DFT results

Compound, Space group, Case, Method, Remark, Result, lab value
LiAgGe, P63/mmc, -, r2SCAN, -, heat of formation -0.12 eV/atom, -
Nb₂W₂C₃, I4/mmm, -, r2SCAN, -, calculated band gap Eg 0.00 eV, -
B2 TiRu, Pm-3m, at 3 GPa, PBE, without LO-TO splitting, highest optical phonon frequency at Γ 226 cm-1, -
Au2BiSn, P-6m2, -, PBEsol, without LO-TO splitting, highest optical phonon frequency at Γ 156 cm-1, -
rock salt scandium monosulfide, Fm-3m, uniaxially strained by +2.25% along [110], PBEsol, doubtful, electron-phonon coupling constant λ 0.809, "unstrained ScS (rocksalt, Fm-3m): electron–phonon coupling constant 0.61 (ceramic, by McMillan's formula, specific heat with McMillan formula)"
zinc blende cadmium telluride, F-43m, (001) in-plane biaxial strain of +0.5%, PBEsol, -, "average κL at 300 K 6.437 W/m·K; κL (⊥ c, 300 K) 6.423 W/m·K; κL along the c axis at 300 K 6.467 W/m·K; mean phonon thermal conductivity κph at 300 K, excluding phonon-isotope scattering 6.593 W/m·K", "unstrained CdTe (F-43m): thermal conductivity 6.2 W/(m K), thermal conductivity 0.06 W/(cm K) (298 K, approximate value); unstrained CdTe (sphalerite, F-43m): thermal conductivity 5.85 W/(m K) (300 K)"
Sc2GaC2, I4/mmm, -, PBEsol, -, heat of formation -0.43 eV/atom, -
InAl₂SbAs₂, I-4m2, -, PBEsol, doubtful, low-frequency dielectric constant 14.8, -